With MACE-MPA-0 (machine-learned potential), we obtain for Ti$_4$TaC$_4$ (space group I4/m) a bulk modulus of 251 GPa.
Calculations on Ag$_3$TaSe$_2$Te$_2$ (space group Cmm2) with r²SCAN yield a bulk modulus of 21 GPa.
With PET-OMat-S+D3(BJ) (machine-learned potential), we obtain for GeSi4C4Sn (space group I-4) a bulk modulus of 158 GPa.
Calculations on SrAuZn2Ge (space group I4mm) with PET-OMat-S (machine-learned potential) yield a bulk modulus of 59 GPa.
With PBEsol, we obtain for Mg$_2$Si$_2$PSb$_2$As (space group C2) a bulk modulus of 54 GPa.
Calculations on CaRu$_2$GeAs (space group I4mm) with PET-OMat-S (machine-learned potential) yield a bulk modulus of 103 GPa.
Calculations on Ta3Mo5 (space group P4/mmm) with PBEsol yield a bulk modulus of 256 GPa.
Calculations on Mo$_2$VC$_2$ (space group R$\bar{3}$m) with HSE06 yield a bulk modulus of 316 GPa.
Calculations on AlB$_4$N$_5$ (space group I$\bar{4}$) with GFN1-xTB (tight binding) yield a bulk modulus of 298 GPa.
With MACE-MPA-0 (machine-learned potential), we obtain for RbBaP (space group P6$_3$/mmc) a bulk modulus of 31 GPa.
In the lab, LaVO4 (P21/c) shows a bulk modulus of 99 GPa (equation of state). With r²SCAN, we obtain for LaVO4 (space group I41/a) (started as C2/c) a bulk modulus of 134 GPa.
With PBEsol, we obtain for RhInO$_4$ (space group P2$_1$/c) a bulk modulus of 171 GPa.
With PET-OMAD-S (machine-learned potential), we obtain for Mg$_2$CdZnTe$_4$ (space group P$\bar{4}$m2) a bulk modulus of 39 GPa.
With PBEsol, we obtain for Ca$_2$Ga$_4$SO$_7$ (space group R3m) a bulk modulus of 123 GPa.
With SevenNet-l3i5 (machine-learned potential), we obtain for SrAg$_5$Ga (space group I$\bar{4}$m2) a bulk modulus of 64 GPa.
Calculations on IrPdCuGa (space group F-43m) with PET-OMAD-S (machine-learned potential) yield a bulk modulus of 196 GPa.
Calculations on Zn2Hg2SSeTe2 (space group Fmm2) with PBEsol yield a bulk modulus of 53 GPa.
With r²SCAN, we obtain for NbAgCo2Ni2 (space group Imm2) (remark: doubtful) a bulk modulus of 191 GPa.
Calculations on CsMgSb (space group P4/nmm) with PBEsol yield a bulk modulus of 20 GPa.
Calculations on Ti$_2$Ru$_3$Sn (space group P$\bar{3}$m1) with PET-OMat-S (machine-learned potential) yield a bulk modulus of 197 GPa.
Calculations on Hf2TeSeS8 (space group P-1, triclinic) with rVV10 yield a bulk modulus of 37 GPa.
With PBEsol, we obtain for Pb$_2$SnSSe$_2$ (space group I4mm) a bulk modulus of 55 GPa.
Calculations on W$_3$MoSO$_7$ (space group Pm) with HSE06+D3(BJ) yield a bulk modulus of 119 GPa.
Calculations on HfZr$_4$Ga (space group P4/mmm) with PBEsol yield a bulk modulus of 105 GPa.